First-principles data

We ran r2SCAN on CaFeIrGe2 (F222) (ordered variant in F222) and found that its density of states within about 0.4 eV of the Fermi level is 0.442 states/eV per atom, its spin polarisation near the Fermi level is -5.01 %, its largest spin moment on one atom is 2.790 μB and its energy relative to the I-4m2 order is -8.121 meV/atom. We ran HISS on manganese monoboride (I41/amd) (remark: doubtful) and found that its volume is 10 Å³ per atom. Experiment gives MnB (Pnma) a volume of 8.58 Å³/atom (diffraction). When Pb4Sn3S6Se (Cm) (under uniaxial strain of -1% in the [010] direction) is calculated with HSE06, the computed band gap is 0.4 eV. When ZrTi2C3 (Immm) (+3.6% shear strain between [100] and [001]) is calculated with MS2, the density of states within about 0.2 eV of the Fermi level is 0.138 states/eV per atom. When C16H22O8 (P-1) is calculated with rVV10, the hole mass (harmonic mean over directions) is 2.742 m_e. We ran rev-vdW-DF2 on Bi4Zr3O12 (I4/mmm) and found that its electron effective mass is 0.35 electron masses. When Sn7Pb6Si (R3m) is calculated with r2SCAN, the density is 6.758 g/cm³, the mean distance to the nearest neighbour is 2.843 Å, the lattice constant a is 4.687 Å, the lattice constant c is 81.44 Å and the mean distance from the Pb site to its 4 nearest neighbours is 2.921 Å. We ran PBEsol on chromium triiodide (Pm-3m) and found that its magnetic moment is 1.0 μB per atom. In experiments on CrI3 (hexagonal), the saturation moment per atom is 0.775 μB. When MgCd2F6 (P-31m) (constrained to the MgZn2F6 lattice) is calculated with PBEsol, the shear modulus (Hill average) is 22.28 GPa, the Young's modulus (Hill average) is 64.12 GPa, the elastic constant C11 is 204.8 GPa, the elastic constant C12 is 174.2 GPa and the elastic constant C13 is 168.0 GPa. When Ta11Mo (Immm) is calculated with HSE12s, the computed band gap is 0.0 eV. When Ni8PdAu3 (P-6m2) is calculated with PBEsol, the reflectance at 589 nm is 66.78 %, the refractive index at 589 nm is 2.249, the extinction coefficient at 589 nm is 4.065, the refractive index at 193 nm is 1.335 and the extinction coefficient at 193 nm is 1.636. We ran HSE06 on TiSn3S7Se (R3m) (remark: doubtful) and found that its hole mass (harmonic mean over directions) is 0.910 m_e. When MgZn3Hg2S6 (P1) is calculated with PBEsol, the transverse speed of sound in a polycrystal is 2.131 km/s and the elastic Debye temperature is 255.9 K. When alpha-tetrathiafulvalene (C6H4S4) (P21/c) is calculated with PET-MAD-S 1.6+D3(BJ) (machine-learned potential), the formation energy is 0.1 eV per atom. When it is measured, the formation enthalpy is 290.8 kJ/mol (from the enthalpy of combustion). When HfTa3Nb3C7 (R3m) (at a pressure of 7.5 GPa) is calculated with SevenNet-0 (machine-learned potential), the volume is 11 Å³ per atom. We ran PET-MAD-S 1.6 (machine-learned potential) on Hf6N6TeS2 (P-31m) (remark: without LO-TO splitting) and found that its highest zone-center phonon is 669 cm⁻¹.